Computed values

Calculations on rock-salt BaO (Fm-3m) with HSE06+D3 yield a calculated E_gap of 3.16 eV. Experiment gives it a band gap of 4.2 eV (single crystal).
With AM05, we obtain for paraelectric SbSI an elastic stiffness constant C33 of 4.8 GPa, an elastic stiffness constant C44 of 5.8 GPa and an elastic stiffness constant C66 of 2.2 GPa.
Calculations on LaOs4Sb12 (Im-3) with r2SCANh yield a volume per atom of 23.9 Å³/atom.
With LC-ωPBE, we obtain for CuNb3O8 (P21/c, monoclinic) (geometry optimized with r2SCAN) a calculated Eg (direct) of 6.67 eV. In experiments on it, the smallest direct gap is 1.45 eV (powder, optical absorption edge).